Calculated properties

copper telluride (Cu$_{5}$Te$_{4}$) (space group Pmm2, no. 25) / PBEsol / bulk modulus B$_{0}$ 50 GPa
scandium nickel silicide (Sc$_{3}$Ni$_{2}$Si$_{7}$) (space group Cmmm, no. 65) / PBEsol / bulk modulus B$_{0}$ 127 GPa
tantalum chromium germanide (TaCrGe) (space group P$\bar{6}$2m, no. 189) / r2SCAN / bulk modulus B$_{0}$ 156 GPa
tetragonal germanium phosphide / r2SCAN / bulk modulus B$_{0}$ 85 GPa
Cs2CdSiSe4 (space group C2/c) / r²SCAN+rVV10 / bulk modulus B$_{0}$ 24 GPa
F1 Li1 O2 V2 (space group P$\bar{3}$m1, no. 164) / r²SCAN+U / bulk modulus B$_{0}$ 97 GPa
Al1 As1 Si4 (space group Pmn2$_{1}$, no. 31) / r2SCAN / bulk modulus B$_{0}$ 88 GPa
pyrochlore Lu2Ti2O7 (space group Fd-3m) / PBEsol / bulk modulus B$_{0}$ 205 GPa
CuPt-ordered GaAs$_{0.5}$P$_{0.5}$ / r2SCAN / bulk modulus B$_{0}$ 80 GPa
lithium titanium oxide (Li$_{2}$Ti$_{2}$O$_{3}$) (space group R$\bar{3}$m, no. 166) / r2SCAN / bulk modulus B$_{0}$ 158 GPa
dimolybdenum boride (space group Cmcm, no. 63) / r2SCAN / bulk modulus B$_{0}$ 301 GPa; vs measured: Mo2B (I4/mcm): bulk modulus 310 GPa (powder, XRD in a diamond anvil cell to 40 GPa)
S6 Sb1 Y6 (space group R$\bar{3}$, no. 148) / r2SCAN / bulk modulus B$_{0}$ 73 GPa
strontium lanthanum carbide (SrLaC$_{4}$) (space group P2/c, no. 13) / r2SCAN / bulk modulus B$_{0}$ 65 GPa
lithium indium germanide (Li$_{2}$In$_{3}$Ge$_{3}$) (space group P6$_{3}$cm, no. 185) / PBEsol / bulk modulus B$_{0}$ 47 GPa
As1 La1 O1 (space group Cmcm, no. 63) / LDA / bulk modulus B$_{0}$ 81 GPa
CaNd2Te4 (space group I-42d) / r²SCAN+rVV10 / bulk modulus B$_{0}$ 50 GPa
Al1 B4 N3 Sc4 (space group R$\bar{3}$m, no. 166) / PBEsol / bulk modulus B$_{0}$ 195 GPa
zirconium rhodium platinum boride (Zr$_{2}$Rh$_{5}$PtB) (space group I4mm, no. 107) / r2SCAN / bulk modulus B$_{0}$ 238 GPa
B2 Hf1 Mg5 O10 (space group P2/m, no. 10) / r2SCAN / bulk modulus B$_{0}$ 147 GPa
ordered NaCuSe$_{0.5}$S$_{0.5}$ (space group Pmmn, no. 59) / r²SCAN+rVV10 / bulk modulus B$_{0}$ 50 GPa
monoclinic GaLaN3Sc (space group Cc) / r2SCAN / bulk modulus B$_{0}$ 137 GPa
chalcopyrite Ga$_{0.5}$Al$_{0.5}$As / r2SCAN / bulk modulus B$_{0}$ 74 GPa
ordered NaInSb$_{3.5}$As$_{0.5}$ (space group P2$_{1}$/m, no. 11) / r2SCAN / bulk modulus B$_{0}$ 24 GPa
zinc nickel titanium oxide (Zn$_{2}$NiTi$_{3}$O$_{9}$) (space group P$\bar{3}$, no. 147) / r2SCAN / bulk modulus B$_{0}$ 197 GPa